Simulation summary

With DFT-PBEsol, we obtain for ordered In2Te0.25Se0.25S0.5 [Pmm2, orthorhombic] (1 + 1 superlattice) an enthalpy of formation of -0.3 eV per atom.
With DFT-r2SCAN, we obtain for Ni3HgAl2 [P4/mmm, tetragonal] an enthalpy of formation of -0.4 eV per atom.
With MS-PBEl, we obtain for LaAg2AlPb [P4/mmm] (2 + 2 superlattice) (remark: doubtful: it includes the strain energy of another functional's geometry) an enthalpy of formation of -0.4 eV per atom.
With PET-OMat-S (machine-learned potential), we obtain for Nb2SnSiAs2 [P-4m2] (1 + 1 superlattice) an enthalpy of formation of -0.3 eV per atom.
With DFT-PBEsol, we obtain for V3Mo3RhGa [R-3, rhombohedral] (2 + 2 superlattice) an enthalpy of formation of -0.2 eV per atom.
With MS-B86bl, we obtain for AgAuC2O6 [R32, rhombohedral] (2 + 2 superlattice) (remark: doubtful: it includes the strain energy of another functional's geometry) an enthalpy of formation of -0.5 eV per atom.
Calculations on Li4AgAuSb2 [P-4m2, tetragonal] (1 + 1 superlattice) with DFT-r2SCAN yield an enthalpy of formation of -0.6 eV per atom.
With AM05, we obtain for WV4 [I4/m] (remark: doubtful: it includes the strain energy of another functional's geometry) an enthalpy of formation of 0.0 eV per atom.
Calculations on GdZn2SiGe [P4/mmm] (1 + 1 superlattice) with DFT-r2SCAN (remark: doubtful: it includes the strain energy of another functional's geometry) yield an enthalpy of formation of -0.4 eV per atom.
Calculations on Mo3W3Ge2 [R-3] (2 + 2 superlattice) with DFT-PBEsol yield an enthalpy of formation of 0.0 eV per atom.
With AM05, we obtain for TiPtNiCd [I-4m2, tetragonal] (remark: doubtful: it includes the strain energy of another functional's geometry) an enthalpy of formation of -0.4 eV per atom.
With DFT-r2SCAN, we obtain for Sc2SeSF2 [Pmm2, orthorhombic] (3 + 3 superlattice) an enthalpy of formation of -2.9 eV per atom.
With DFT (LDA), we obtain for WPt [Pmma] (remark: doubtful: it includes the strain energy of another functional's geometry) an enthalpy of formation of -0.3 eV per atom.
Calculations on SrNiSnGe2 [I4mm, tetragonal] with DFT-PBEsol yield an enthalpy of formation of -0.5 eV per atom.
Calculations on ordered La2Se1.5S1.5 [Pm, monoclinic] (1 + 1 superlattice) with PBEsol+D3(BJ) (remark: doubtful: it includes the strain energy of another functional's geometry) yield an enthalpy of formation of -2.1 eV per atom.
With DFT-r2SCAN, we obtain for orthorhombic PtSi [Pnma] an enthalpy of formation of -0.7 eV per atom. Measurements on it find a formation enthalpy of -120 kJ/mol, or -0.62 eV/atom (298.15 K).
With DFT-HSE06, we obtain for Ni2TeSe6 [P-31m, trigonal] (remark: doubtful: it includes the strain energy of another functional's geometry) an enthalpy of formation of -0.1 eV per atom.
With r2SCAN+rVV10, we obtain for SnZnTe2 [P63mc, hexagonal] an enthalpy of formation of -0.3 eV per atom.
Calculations on Ta3W3Au2 [R32, rhombohedral] (1 + 1 superlattice) with DFT-PBEsol yield an enthalpy of formation of 0.1 eV per atom.
Calculations on Ba2SnPbO6 [P4/mmm] (1 + 1 superlattice) with DFT-PBEsol yield an enthalpy of formation of -2.0 eV per atom.
With RPA@r2SCAN, we obtain for FeRuSi4 [P4/mmm] (1 + 1 superlattice) an enthalpy of formation of -0.3 eV per atom.
With DFT-HSE06, we obtain for MnFeNi4GaSi [P4/mmm, tetragonal] (3 + 3 superlattice) (remark: doubtful: it includes the strain energy of another functional's geometry) an enthalpy of formation of -0.4 eV per atom.
Calculations on MgMnMo2O8 [P2, monoclinic] (1 + 1 superlattice) with DFT-r2SCAN yield an enthalpy of formation of -2.4 eV per atom.
Calculations on ordered Mo0.5W0.5V4 [P4/m, tetragonal] (1 + 1 superlattice) with DFT-PBEsol yield an enthalpy of formation of 0.0 eV per atom.